Calculated properties

Compound & Space group & System & measured & Method & Remark & Result \\
\hline
dhcp Al & P63/mmc & - & - & DFT (LDA) & without LO-TO splitting & highest zone-center phonon frequency 317 cm⁻¹ \\
Cr$_{2}$SbTe & P$\bar{6}$m2, No. 187 & (0001) biaxial strain, ε = +2.4% & - & hybrid DFT (HSE06) & - & theoretical band gap 0.0 eV \\
CoB (cobalt boride) & Pnma, No. 62 & -2.25% biaxial (001) strain at constant perpendicular cell length & - & DFT-PBEsol & - & mean distance to the nearest neighbour 1.928 Å; shortest distance from Co to its first shell of neighbours 2.038 Å; longest distance from Co to its first shell of neighbours 2.075 Å \\
ZrTiO4 & P-4m2 & at 6 GPa & - & rigid-ion Morse (force field) & - & volume 11 Å³ per atom \\
Li8PbO6 & R-3 & +1.6% uniaxial strain along [0001] & unstrained Li8PbO6 (R-3): volume = 9.24 Å³/atom (diffraction) & WC & - & volume 10 Å³ per atom \\
NbSiO$_{4}$ & Cmmm, No. 65 & - & - & DFT (LDA) & - & density of states within about 0.2 eV of the Fermi level 0.198 states/eV per atom \\
ordered Sn$_{0.25}$Ge$_{0.75}$ & P6$_{3}$mc, No. 186 & (0001) biaxial strain, ε = +0.5% & - & DFT-PBEsol & - & volume 26 Å³ per atom \\
Cr$_{3}$SnO$_{8}$ (chromium tin oxide) & Pmmm, No. 47 & - & - & MS2 & - & density of states within about 0.4 eV of the Fermi level 0.257 states/eV per atom; spin polarisation near the Fermi level 99.96 %; largest spin moment on one atom 2.271 μB \\
Mn$_{3}$Cd$_{3}$O$_{8}$ (manganese cadmium oxide) & C2/m, No. 12 & uniaxial [010] strain of +1.5% & - & DFT-PBEsol & - & lattice constant a 10.77 Å; lattice constant b 5.936 Å; lattice constant c 6.291 Å; density 6.204 g/cm³; mean distance to the nearest neighbour 1.993 Å; shortest distance from O to its first shell of neighbours 1.912 Å \\
GeSi$_{2}$ & Cm, No. 8 & - & - & PET-MAD-S 1.6 (machine-learned potential) & - & formation energy 0.0 eV per atom \\
Y$_{2}$NiO$_{4}$ (yttrium nickel oxide) & I4/mmm, No. 139 & - & - & MACE-MPA-0 (machine-learned potential) & - & volume 13 Å³ per atom \\
WTe$_{2}$ (tungsten telluride) & - & atomically thin sheet, biaxial strain ε$_{∥}$ = +0.8% & - & DFT-PBEsol & - & ionization potential 4.8 eV \\
PrMn2Ge2C & P4/mmm & - & - & DFT-PBE & - & density 7.839 g/cm³; mean distance to the nearest neighbour 2.276 Å; lattice constant a 3.941 Å; lattice constant c 5.564 Å; mean distance from the Pr site to its 18 nearest neighbours 3.186 Å \\
ordered Ta$_{0.5}$Nb$_{0.5}$N & Cm, No. 8 & - & - & DFT-PBEsol & - & formation energy -0.9 eV per atom \\
alpha-quartz SiO$_{2}$ & P3$_{1}$21, No. 152 & (0001) biaxial strain, ε = +2.4% & - & revPBE & doubtful & hole mass (harmonic mean over directions) 3.504 m_e \\
Zn$_{3}$S$_{2}$Se & Imm2, No. 44 & (010) biaxial strain, ε = -1% & - & MACE-MPA-0 (machine-learned potential) & - & energy relative to the unstrained cell 1.683 meV/atom; mean in-plane stress, positive in tension -1.272 GPa \\
MnNbSn2 & P21 & - & - & PET-OMat-S (machine-learned potential) & - & bulk modulus 85 GPa \\
Mn$_{3}$NiN (manganese nickel nitride) & Pm$\bar{3}$m, No. 221 & - & - & DFT-PBEsol & - & net magnetic moment 1.4 μB per atom \\
W2SSe3 & P3m1 & +1% uniaxial strain along [1-100] & - & GFN1-xTB (tight binding) & - & volume 18 Å³ per atom \\
rutile ZnF$_{2}$ & - & - & highest zone-centre phonon = 522 cm⁻¹ (polarized Raman scattering at room temperature) & DFT (r2SCAN) & without LO-TO splitting & highest zone-center phonon frequency 521 cm⁻¹ \\
B2 CoHf & Pm-3m & - & - & DFT-PBE & - & mean Fermi velocity 3.884 10⁵ m/s; largest spin moment on one atom 0.986 μB \\
Zn$_{6}$SSe$_{5}$ & Cm, No. 8 & - & - & rSCAN & doubtful: it includes the strain energy of another functional's geometry & formation energy -0.9 eV per atom \\
Ga3SbB2N6 & P3m1 & - & - & vdW-DF-C09 & doubtful: it includes the strain energy of another functional's geometry & formation energy 0.0 eV per atom \\
LaLuAl$_{2}$O$_{6}$ (lanthanum lutetium aluminum oxide) & P$\bar{3}$m1, No. 164 & (11$\bar{2}$0) biaxial strain, ε = +1.5% & - & DFT (r2SCAN) & - & theoretical band gap 3.9 eV \\
S & P3$_{2}$21, No. 154 & (0001) biaxial strain, ε = +1.5% & unstrained S (Fddd): volume = 25.52 Å³/atom (diffraction) & PBEsol+D3 & - & volume 22 Å³ per atom \\
villiaumite (NaF) & - & +1.5% biaxial (111) strain at constant perpendicular cell length & unstrained NaF (Fm-3m): band gap = 11.5 eV (approximate) & GW (G0W0@PBE) & - & theoretical smallest direct gap 10.41 eV \\
BaCo$_{3}$Mn$_{4}$O$_{12}$ (barium cobalt manganese oxide) & Im$\bar{3}$, No. 204 & - & - & PBE+U & - & largest spin moment on one atom 3.810 μB \\
PbSb$_{2}$O$_{6}$ & R$\bar{3}$m, No. 166 & - & - & DFT-PBE & - & density 7.472 g/cm³; mean distance to the nearest neighbour 2.066 Å; lattice constant a 10.58 Å; lattice constant c 11.28 Å; mean distance from the Sb site to its 6 nearest neighbours 2.015 Å \\
ZrBrCl & P4/nmm & on the lattice of TiBrCl & - & DFT-PBE & without LO-TO splitting & highest zone-center phonon frequency 232 cm⁻¹ \\
RuNiAl$_{2}$ intermetallic & P4/mmm, No. 123 & (001) biaxial strain, ε = -0.8% & - & DFT-PBEsol & - & density of states within about 0.2 eV of the Fermi level 0.354 states/eV per atom; mean Fermi velocity 5.284 10⁵ m/s; energy relative to the unstrained cell 1.520 meV/atom; mean in-plane stress, positive in tension -2.776 GPa \\
Ti2V4O9 & P-3c1 & - & - & PBE+U & - & largest spin moment on one atom 2.520 μB \\
HfSiC$_{2}$ & P6$_{3}$mc, No. 186 & - & - & DFT (r2SCAN) & - & mean electron effective mass 0.34 electron masses \\